PBEsol predicts that BaGaGeH (P3m1) has an elastic constant C33 of 63.28 GPa, an elastic constant C44 of 43.70 GPa, a Poisson's ratio (Hill average) of 0.189, a longitudinal speed of sound in a polycrystal of 4.228 km/s, a transverse speed of sound in a polycrystal of 2.618 km/s and an elastic Debye temperature of 314.2 K.

PBEsol gives NbMo2Pt (P42/mmc, tetragonal) an elastic constant C33 of 467.9 GPa, an elastic constant C44 of 59.92 GPa, a Poisson's ratio (Hill average) of 0.338, a longitudinal speed of sound in a polycrystal of 5.577 km/s, a transverse speed of sound in a polycrystal of 2.757 km/s and an elastic Debye temperature of 367.6 K.

PBEsol predicts that Ta3Ru2Al (P4/mmm) has an elastic constant C33 of 263.8 GPa, an elastic constant C44 of 86.15 GPa, a Drude plasma energy (mean over directions) of 3.988 eV, a Drude plasma energy (in the basal plane) of 4.618 eV, a Drude plasma energy (along c) of 2.252 eV and a resistivity times mean free path, ρλ (mean over directions) of 12.65 10⁻¹⁶ Ω m².

PBEsol predicts that TaZr2C2N (P3m1, trigonal) has an elastic constant C33 of 475.5 GPa, an elastic constant C44 of 204.7 GPa, a Drude plasma energy (mean over directions) of 5.414 eV, a Drude plasma energy (in the basal plane) of 5.614 eV, a Drude plasma energy (along c) of 4.990 eV and a resistivity times mean free path, ρλ (mean over directions) of 11.38 10⁻¹⁶ Ω m².

PBE predicts that HfZrN2 (P-6m2, hexagonal) has an elastic constant C33 of 528.9 GPa, an elastic constant C44 of 111.3 GPa, a Poisson's ratio (Hill average) of 0.252, a longitudinal speed of sound in a polycrystal of 6.625 km/s, a transverse speed of sound in a polycrystal of 3.816 km/s and an elastic Debye temperature of 552.0 K.

PBEsol predicts that ScAlN2 (P3m1, trigonal) has an elastic constant C33 of 171.8 GPa, an elastic constant C44 of 73.82 GPa, a Poisson's ratio (Hill average) of 0.331, a longitudinal speed of sound in a polycrystal of 8.490 km/s, a transverse speed of sound in a polycrystal of 4.270 km/s and an elastic Debye temperature of 618.7 K.

When CaTiO3 (Pnma) is measured, the Debye temperature is 750 K. When CaTiO3 (orthorhombic, Pnma) is measured, the longitudinal speed of sound is 8.84 km/s (polycrystal). When CaTiO3 (perovskite, Pnma) is measured, the Poisson's ratio is 0.25 and the transverse speed of sound is 5.07 km/s (isotropic aggregate value). PBEsol predicts that CaTiO3 (R-3) has an elastic constant C33 of 207.3 GPa, an elastic constant C44 of 59.23 GPa, a Poisson's ratio (Hill average) of 0.313, a longitudinal speed of sound in a polycrystal of 7.844 km/s, a transverse speed of sound in a polycrystal of 4.093 km/s and an elastic Debye temperature of 595.8 K.

PBEsol predicts that BAlP2 (P3m1, trigonal) has an elastic constant C33 of 303.5 GPa, an elastic constant C44 of 54.05 GPa, a Poisson's ratio (Hill average) of 0.230, a Vickers hardness (empirical estimate) of 10.78 GPa, a longitudinal speed of sound in a polycrystal of 8.807 km/s and a transverse speed of sound in a polycrystal of 5.217 km/s.

PBEsol gives TaMoN2 (P63/mmc, hexagonal) an elastic constant C33 of 832.2 GPa, an elastic constant C44 of 286.3 GPa, a Poisson's ratio (Hill average) of 0.211, a longitudinal speed of sound in a polycrystal of 7.618 km/s, a transverse speed of sound in a polycrystal of 4.612 km/s and an elastic Debye temperature of 699.1 K.

PBEsol predicts that indium(I) iodide (P63/mmc, hexagonal) has an elastic constant C33 of 29.82 GPa, an elastic constant C44 of 14.50 GPa and a Poisson's ratio (Hill average) of 0.360.

PBEsol gives TaNbN2 (P-6m2, hexagonal) (m/n superlattice, m = 1, n = 1) an elastic constant C33 of 833.6 GPa, an elastic constant C44 of 244.8 GPa, a Poisson's ratio (Hill average) of 0.219, a longitudinal speed of sound in a polycrystal of 7.564 km/s, a transverse speed of sound in a polycrystal of 4.537 km/s and an elastic Debye temperature of 679.2 K.

In the lab, LaIrSi3 (I4mm) shows a Debye temperature of 385 K (BaNiSn3-type tetragonal, ceramic, calorimetric, low-temperature heat capacity fit). PBEsol gives LaIrSi3 (I4mm, tetragonal) an elastic constant C33 of 234.8 GPa, an elastic constant C44 of 75.10 GPa, a Poisson's ratio (Hill average) of 0.275, a longitudinal speed of sound in a polycrystal of 5.440 km/s, a transverse speed of sound in a polycrystal of 3.033 km/s and an elastic Debye temperature of 385.2 K.

PBEsol predicts that sodium indate (R-3m, rhombohedral) ((0001) in-plane biaxial strain of +2.4%) has an elastic constant C33 of 126.7 GPa, an elastic constant C44 of 42.69 GPa, an energy relative to the unstrained cell of 11.04 meV/atom, a mean in-plane stress, positive in tension of 6.041 GPa, a Poisson's ratio (Hill average) of 0.240 and a longitudinal speed of sound in a polycrystal of 5.342 km/s.

PBEsol gives 3R-copper scandium oxide an elastic constant C33 of 392.1 GPa, an elastic constant C44 of 18.77 GPa, a Poisson's ratio (Hill average) of 0.359, a longitudinal speed of sound in a polycrystal of 6.736 km/s, a transverse speed of sound in a polycrystal of 3.159 km/s and an elastic Debye temperature of 454.9 K.

When LuPO4 (I41/amd) at ambient pressure is measured, the C33 is 382 GPa (Brillouin scattering), the C44 is 84.6 GPa (Brillouin scattering), the Poisson's ratio is 0.31 (Hill average of elastic constants measured by Brillouin scattering), the longitudinal speed of sound is 6.396 km/s (single crystal, Hill average of earlier measured single-crystal elastic constants), the transverse speed of sound is 3.35 km/s (as a Hill average, from the elastic constants) and the Debye temperature is 495 K (as a Hill average, from the elastic constants). PBEsol predicts that zircon-type lutetium orthophosphate (I41/amd, tetragonal) (at 6 GPa) has an elastic constant C33 of 414.3 GPa, an elastic constant C44 of 86.72 GPa, a Poisson's ratio (Hill average) of 0.324, a longitudinal speed of sound in a polycrystal of 6.546 km/s, a transverse speed of sound in a polycrystal of 3.343 km/s and an elastic Debye temperature of 500.6 K.

PBEsol predicts that InGaN2 (R-3m) (-2% biaxial strain in the (0001) plane) has an elastic constant C33 of 457.7 GPa, an elastic constant C44 of 115.1 GPa, an energy relative to the unstrained cell of 13.20 meV/atom, a mean in-plane stress, positive in tension of -9.854 GPa, a Poisson's ratio (Hill average) of 0.274 and a longitudinal speed of sound in a polycrystal of 6.884 km/s.